Computed values

- cubic double perovskite BiNaCs2F6: DFT-PBEsol electron band mass 1.53 m_e
- SrPbZr2O6 (space group I-42m), -3% biaxial strain in the (001) plane: DFT-PBEsol electron band mass 0.50 m_e
- monoclinic Sr$_2$ZrSnO$_6$ (space group C2/m): r²SCAN+rVV10 electron band mass 0.50 m_e
- orthorhombic Pb$_2$STe (space group Pmm2), +3% biaxial (100) strain at constant perpendicular cell length: DFT-r2SCAN electron band mass 0.20 m_e
- rhombohedral Zn$_3$InGaO$_6$ (space group R3m), +2.4% strain applied along the [1-100] axis: DFT-PBEsol electron band mass 0.18 m_e; vs experiment: unstrained Zn3InGaO6 (R-3m): electron mass = 0.2 m_e (Seebeck coefficient against carrier density)
- 4H-SiC (space group P63mc), -0.5% biaxial strain in the (10-10) plane: DFT-PBEsol (remark: doubtful) electron band mass 0.35 m_e; vs experiment: unstrained SiC (4H, P63mc): electron mass = 0.36 m_e (conductivity)
- cubic CsI (space group Fm-3m), (001)-plane biaxial strain: +1.5%: DFT-r2SCAN electron band mass 0.37 m_e; vs experiment: unstrained CsI (CsCl type, Pm-3m): electron mass = 0.96 m_e (polaron mass)
- monoclinic InSc$_2$BN$_4$ (space group Cm): RPBE (remark: doubtful: this method may have relaxed the cell to another structure than the given one) electron band mass 0.33 m_e
- monoclinic ScIn$_2$GaN$_4$ (space group Cm): GLLB-SC electron band mass 0.18 m_e
- tetragonal Cs$_3$RbPt$_2$Cl$_{12}$ (space group P-4m2), shear strain of +6.75% between the [001] and [100] directions: DFT-r2SCAN (remark: doubtful) electron band mass 0.87 m_e
- Pb3ZrHfSnO9 (space group Pm), -0.5% uniaxial strain along [100]: revPBE (remark: doubtful) electron band mass 0.38 m_e
- ZrGeSi2O8 (space group I-4): DFT-PBEsol electron band mass 0.43 m_e